{"compound": "indium(III) antimonide", "system": "film with its surfaces parallel to the (110) planes, thickness t ≈ 9 Å", "method": "PBEsol", "electron affinity [eV]": 3.8}
{"compound": "antimony(III) sulfide", "space_group": "R-3m, #166", "system": "two-dimensional crystal, 1 layer thick", "method": "r2SCAN+D3(BJ)", "electron affinity [eV]": 5.0}
{"compound": "Zn4Mg2S3Te3", "space_group": "Cm, #8", "system": "(010) surface plane, 12.4 Å thick film", "method": "HSE06@PBE", "electron affinity [eV]": 3.4}
{"compound": "ordered GeTe0.75Se0.25", "system": "two-dimensional crystal", "method": "PBEsol", "electron affinity [eV]": 3.5}
{"compound": "Cu3AgO2", "system": "film with its surfaces parallel to the (0001) planes, about 12 Å thick, orientation given in the ordered crystal's axes, with sulfur in place of the outermost oxygen", "method": "PBE", "electron affinity [eV]": 4.3}
{"compound": "MoSeTe", "space_group": "R3m, #160", "system": "two-dimensional crystal, 1 layer thick", "method": "r²SCAN", "remark": "doubtful", "electron affinity [eV]": 4.2}
{"compound": "PbSrPI", "space_group": "R3m, #160", "system": "two-dimensional crystal, 1 layer thick", "method": "r2SCAN+rVV10", "remark": "doubtful", "electron affinity [eV]": 5.0}
{"compound": "MoSSe", "system": "sheet", "method": "PBEsol", "electron affinity [eV]": 4.0}
{"compound": "cotunnite (PbCl2)", "space_group": "Pnma", "system": "(100) surface, 11.3 Å film", "method": "optB86b-vdW", "electron affinity [eV]": 3.1}
{"compound": "rutile TiO2", "space_group": "P42/mnm", "system": "(100) surface, 4.6 Å film", "method": "PBE", "electron affinity [eV]": 4.9, "expt.": "TiO2 (rutile, P42/mnm): electron affinity = 4 eV (single crystal, vacuum-reduced n-type, derived using Au work function 4.9 eV, Au Schottky barrier height)"}
{"compound": "HgCdSSe", "space_group": "R3m, #160", "system": "(11-20) surface plane, 4.2 Å thick film", "method": "PBE", "electron affinity [eV]": 3.8}
{"compound": "ordered GaS0.5Se0.5", "system": "two-dimensional crystal", "method": "HSEsol", "remark": "doubtful", "electron affinity [eV]": 3.9}
{"compound": "NbCuO3", "space_group": "R-3c, #167", "system": "(11-20) surface plane, 5.1 Å thick film", "method": "PBE", "electron affinity [eV]": 4.1}
{"compound": "PtK2C2", "space_group": "P-3m1, #164", "system": "(11-20) surface plane, 7.6 Å thick film", "method": "r²SCAN", "electron affinity [eV]": 2.2}
{"compound": "ordered Sb2S1.5Se1.5", "space_group": "Pmc2_1, #26", "system": "two-dimensional crystal, 2-layer stack", "method": "revPBE+D3", "remark": "doubtful", "electron affinity [eV]": 3.9}
{"compound": "ZB indium(III) phosphide", "system": "(110) surface plane, 10.5 Å thick film", "method": "r²SCAN", "electron affinity [eV]": 4.0, "expt.": "electron affinity = 4.4 eV ((110) face, derived from the photoelectric threshold)"}